Simulation summary

La3NiAl3Ge2 [P-62m]
functional: MACE-MPA-0 (machine-learned potential)
remark: without LO-TO splitting
top zone-centre optical mode: 240 1/cm

LiLuO2 [I41/amd], under biaxial strain of +1.5% in the (110) plane
functional: r²SCANh
theoretical Eg: 5.4 eV

C4H7BrINS2 [Cc], at 3 GPa
functional: rVV10
atomic volume: 12 Å3/atom
measured: C4H7BrINS2 (Cc) at ambient pressure: volume = 14.56 Å³/atom (293 K, diffraction)

Ir8Ni3 [C2/m]
functional: SOGGA11
electronic density of states near the Fermi level (within about 0.4 eV): 1.264 states/eV per atom

HgGeTe [P3m1]
functional: rVV10
remark: without LO-TO splitting
top zone-centre optical mode: 151 1/cm

ScAgHfSe4 [Imma]
functional: vdW-DF-cx
remark: doubtful: it includes the strain energy of another functional's geometry
E_f: -1.2 eV/atom

KAgC2N2 [R-3m]
functional: PET-MAD-S 1.6 (machine-learned potential)
C11: 11.33 GPa
C12: 6.55 GPa
C13: 14.24 GPa
C33: 74.20 GPa
C44: -0.68 GPa

NbW4PtAl2 [Pm]
functional: HSEsol+SOC
electronic density of states near the Fermi level (within about 0.2 eV): 0.419 states/eV per atom